Crystal  Space group  Case  expt.  Functional  Result
In2Ga3AlN6  Pm  -  -  PBE  unit-cell edge length a 5.736 angstrom; lattice parameter b 3.313 angstrom; c lattice constant 8.189 angstrom
SiSn  R3m  Sb substituting for Sn (next to 4 Sn), 1 in 16  -  PBEsol  unit-cell edge length a 4.225 angstrom; c lattice constant 41.69 angstrom; average of the 4 shortest interatomic distances from the doping site 2.804 angstrom; volume change per atom 0.181 %
InAl2As3  Imm2  Se substituting for As (next to 3 Al and 1 In), 16.7% Se  -  PBE  unit-cell edge length a 4.156 angstrom; lattice parameter b 12.67 angstrom; c lattice constant 5.903 angstrom; average of the 4 shortest interatomic distances from the doping site 2.638 angstrom; volume change per atom 2.408 %
Hf3WAl2C2  P3m1  -  -  r2SCAN  unit-cell edge length a 3.190 angstrom; c lattice constant 14.06 angstrom
Pb2SnTiO6  R3m  Sb substituting for Pb (site 2 of 2), 1 in 6  -  r2SCAN  unit-cell edge length a 5.733 angstrom; c lattice constant 14.15 angstrom; average of the 3 shortest interatomic distances from the doping site 2.049 angstrom; volume change per atom 2.528 %
Pb3Hf3N8  Imm2  point defect C_N (site 4 of 4), 1 of 16 replaced  -  PBE  unit-cell edge length a 6.625 angstrom; lattice parameter b 6.588 angstrom; c lattice constant 9.568 angstrom; average of the 4 shortest interatomic distances from the doping site 2.327 angstrom; volume change per atom 1.053 %
chalcopyrite LiInTe2  I-42d  -  a = 6.398, c = 12.46 Å, density 4.87 g/cm³ (tetragonal)  PBE  unit-cell edge length a 6.521 angstrom; c lattice constant 12.77 angstrom; density 4.611 g cm⁻³; average distance from each atom to its closest neighbor 2.792 angstrom; separation of the closest pair of atoms 2.779 angstrom
GeSi3  Cm  point defect P_Si (site 4 of 6), x_P = 4.17%  -  PBE  unit-cell edge length a 14.49 angstrom; lattice parameter b 3.904 angstrom; c lattice constant 6.775 angstrom; average of the 4 shortest interatomic distances from the doping site 2.404 angstrom; volume change per atom -0.285 %
BaSr2O3  P-3m1  -  -  PBEsol  unit-cell edge length a 3.704 angstrom; c lattice constant 9.121 angstrom
HfTi2N3  I4/mmm  point defect Zr_Hf, 1 of 5 replaced  -  PBEsol  unit-cell edge length a 3.064 angstrom; c lattice constant 12.98 angstrom; average of the 6 shortest interatomic distances from the doping site 2.194 angstrom; volume change per atom 0.334 %
Si2CGe  P3m1  -  -  PBEsol  unit-cell edge length a 3.482 angstrom; c lattice constant 11.80 angstrom; density 3.775 g cm⁻³; average distance from each atom to its closest neighbor 2.038 angstrom; separation of the closest pair of atoms 1.881 angstrom
SrAg4PbO4  C2  point defect N_O (3-fold site), 1 of 12 replaced  -  PBE  unit-cell edge length a 8.959 angstrom; lattice parameter b 9.065 angstrom; c lattice constant 6.398 angstrom; average of the 2 shortest interatomic distances from the doping site 2.036 angstrom; volume change per atom 0.458 %
TiNbRu4Al2  P4/mmm  point defect Si_Al (site 2 of 2), 1 of 8 replaced  -  LDA  unit-cell edge length a 4.262 angstrom; c lattice constant 6.031 angstrom; average of the 8 shortest interatomic distances from the doping site 2.574 angstrom; volume change per atom -0.447 %
ZnGeCSe  R3m  -  -  PBE  unit-cell edge length a 3.526 angstrom; c lattice constant 18.88 angstrom; density 5.610 g cm⁻³; average distance from each atom to its closest neighbor 2.139 angstrom; separation of the closest pair of atoms 2.028 angstrom
Ga2PAs  P3m1  point defect S_P, x_S = 11.1%  -  PBEsol  unit-cell edge length a 3.925 angstrom; c lattice constant 6.437 angstrom; average of the 4 shortest interatomic distances from the doping site 2.458 angstrom; volume change per atom 0.651 %
hcp germanium  -  -  Ge (cubic, Fd-3m): density 5.323 g/cm³ (298 K)  PBEsol  unit-cell edge length a 2.913 angstrom; c lattice constant 4.998 angstrom; density 6.569 g cm⁻³; average distance from each atom to its closest neighbor 2.913 angstrom; separation of the closest pair of atoms 2.913 angstrom